HSE06@PBE predicts that C5 Hf1 Si4 (P3m1) has a calculated bandgap of 1.86 eV. PBE predicts that Co1 Mg1 O2 (P3m1) (remark: not the ground state) has a formation energy of -1.65 eV per atom. MACE-MPA-0 (machine-learned potential) predicts that BaZnOS (Cmcm) (-2% uniaxial strain along [100]) has a mean atomic volume of 20.1 Å³/atom. As measured, unstrained BaZnOS (Cmcm) has a volume of 19.47 Å³/atom (240 K, diffraction). PBEsol predicts that InAl4P5 (R3m) (-3% uniaxial strain along [0001], other dimensions held) has a direction-averaged hole mass mh (harmonic mean) of 0.375 m₀, an elastic strain energy of 9.636 meV atom⁻¹ and a σ (uniaxial, tension positive) of -4.812 GPa. r²SCAN gives BaSrTi2O6 (BST50) (Fm-3m) (+1% uniaxial strain parallel to [110]) a calculated bandgap of 2.18 eV. Experiment gives Ba0.5Sr0.5TiO3 (alloy, Pm-3m) an optical gap of 3.96 eV (film). HSE06 gives C5 Si4 Sn1 (I-4m2) a calculated direct band gap of 2.087 eV. r²SCAN predicts that S4 Sn1 V1 (P-3m1) has a largest local spin magnetic moment μ_spin of 1.182 Bohr magnetons. PBEsol predicts that Gd2 O2 Sb1 (I4/mmm) (fixed Gd2BiO2 cell) has a density of states N(E) averaged over approximately EF ± 0.2 eV of 0.150 states/eV per atom, a spin polarization around the Fermi energy of -7.67 % and a largest local spin magnetic moment μ_spin of 6.770 Bohr magnetons. PBE gives Zn2SSe (P-4m2) a mean atomic volume of 21.8 Å³/atom. PBE gives Ge9 Si6 Sn1 (P3m1) a lattice parameter along the a axis of 4.015 Å, a unit-cell edge length c of 26.42 Å, a mass per unit volume of 4.236 g/cm3 and a mean nearest-neighbour (NN) spacing of 2.445 Å. PBEsol predicts that 2H-copper scandium oxide (P63/mmc) has a mean atomic volume of 12.6 Å³/atom. Experimentally, it has a volume of 12.78 Å³/atom (11 K, diffraction). PBE+D3(BJ) gives HfZrSnS6 (P3m1) (+2% biaxial strain in the (0001) plane) a mean atomic volume of 22.6 Å³/atom. r²SCAN gives Ga1 Ge2 Sb1 Te5 (P3m1) (+1% biaxial strain parallel to (0001)) (remark: doubtful) a density of states N(E) averaged over approximately EF ± 0.2 eV of 0.211 states/eV per atom. PET-OMat-S (machine-learned potential) predicts that Al1 La1 Si1 (I41md) (+2% equibiaxial strain in (001), other strain components zero) has an elastic strain energy of 8.958 meV atom⁻¹ and a mean in-plane stress σ∥ (positive = tensile) of 2.974 GPa. PET-OMat-S (machine-learned potential) predicts that GeHf2N4 (P21/m) has a lowest ω_opt(Γ) (< 0 if imaginary) of -131.2 cm^-1. PBE+D3(BJ) predicts that Sc2Se3 (scandium(III) selenide) (R-3m) has an effective mass of electrons of 0.53 m₀.